First-principles data

[PBE] H6MgZr2 (P-3m1, #164): V/N = 9.1 A^3/atom
[r2SCAN+rVV10] Be5F12Rb2 (C222, #21): V/N = 14.5 A^3/atom
[r2SCAN] O2S2Sc2Ti (P63/mmc, #194): V/N = 14.1 A^3/atom
[r2SCAN] PtS6Ta2 (C2/m, #12): V/N = 20.6 A^3/atom
[r2SCAN+U] Ba2O6PV (Cmcm, #63): V/N = 14.8 A^3/atom
[PBE] Na3AlAs2 (Ibam): V/N = 24.8 A^3/atom
[r2SCAN] Hf3Ta2N3 (I4/mmm): V/N = 13.4 A^3/atom
[r2SCAN] AuCu I: V/N = 14.5 A^3/atom [lab value: volume 14.39 Å³/atom (diffraction)]
[r2SCAN] URhGa5 (P4/mmm): V/N = 18.1 A^3/atom
[r2SCAN] Al2BeS4 (Fd-3m, #227): V/N = 16.4 A^3/atom
[PBE] Os3P (P63/mmc, #194): V/N = 14.0 A^3/atom
[r2SCAN] Mn5Fe2S8 (Pm): V/N = 21.5 A^3/atom
[r2SCAN+rVV10] potassium metathioborate (R-3c, #167): V/N = 24.0 A^3/atom [lab value: volume 24.41 Å³/atom (diffraction)]
[r2SCAN+U] CoO4Pt3 (C2/m, #12): V/N = 12.1 A^3/atom
[PBE] BRe2 (Pnma, #62): V/N = 11.9 A^3/atom
[PBE] AgBS2 (I-42d, #122): V/N = 16.4 A^3/atom
[r2SCAN+rVV10] AuSe2Y (C2/m, #12): V/N = 28.1 A^3/atom
[HSE06] AlGaN2 (P3m1, #156): V/N = 10.9 A^3/atom
[r2SCAN+U+rVV10] CoFO3P (Cmc21, #36): V/N = 11.3 A^3/atom
[r2SCAN] magnesium orthotitanate (I4/mmm, #139): V/N = 10.1 A^3/atom
[r2SCAN] GaO2Tl (P41212, #92): V/N = 16.4 A^3/atom
[r2SCAN] FeGeN2 (Pna21): V/N = 11.4 A^3/atom
[r2SCAN] FeILiO6 (P312, #149): V/N = 11.0 A^3/atom
[r2SCAN] GePtZr (F-43m, #216): V/N = 19.6 A^3/atom [lab value: GePtZr (Pnma): volume 16.91 Å³/atom (295 K, diffraction)]
[PBEsol] Ba2MoO6Sr (P21/c, #14): V/N = 15.4 A^3/atom
[r2SCAN] LaFeSnH (P4/nmm): V/N = 19.1 A^3/atom
[r2SCAN] B4MgMo (P6/mmm, #191): V/N = 9.1 A^3/atom
[PBE] gamma-tantalum oxynitride: V/N = 13.7 A^3/atom [lab value: volume 13.51 Å³/atom (diffraction)]
[r2SCAN] InK5Sn3 (P21/m, #11): V/N = 41.2 A^3/atom
[r2SCAN+rVV10] Be2CrHO4 (R-3m, #166): V/N = 7.5 A^3/atom
[r2SCAN] B2GeMgO6 (P312, #149): V/N = 8.8 A^3/atom
[r2SCAN+rVV10] Cl5I3SiTa (Pm, #6): V/N = 32.4 A^3/atom